Benchmark for UAl2 (Fd-3m)

C11
- calculated, r2SCAN meta-GGA: 177 GPa
- experiment: 170 GPa
- experiment: 170.4 GPa (cubic, single crystal, 298 K, ultrasonic pulse-echo)

C44
- calculated, r2SCAN meta-GGA: 11 GPa
- experiment: 54.8 GPa (cubic, single crystal, 298 K, ultrasonic pulse-echo)

Formation energy
- calculated, PET-OMat-S (machine-learned potential): -0.191 eV/atom
- calculated, r2SCAN meta-GGA: -0.274 eV/atom
- experiment: -93.2 kJ/mol, or -0.322 eV per atom (formation enthalpy, give or take 0.035, at 293 K, by solution calorimetry)
- experiment: -22.2 kcal/mol, or -0.321 eV/atom (formation enthalpy, 298 K)
- experiment: -23.6 kcal/mol, or -0.341 eV/atom (formation enthalpy, 298 K)

Bulk modulus
- calculated, r2SCAN meta-GGA: 81.2 GPa
- experiment: 83 GPa

Lattice constant a
- calculated, GGA-PBEsol: 7.614 Å
- experiment: 7.78 Å (MgCu2 type, single crystal)
- experiment: 7.76 Å (MgCu2 type (C15))
- experiment: 7.766 Å (MgCu2 type, argon-arc melted)
- experiment: 7.811 Å (fcc)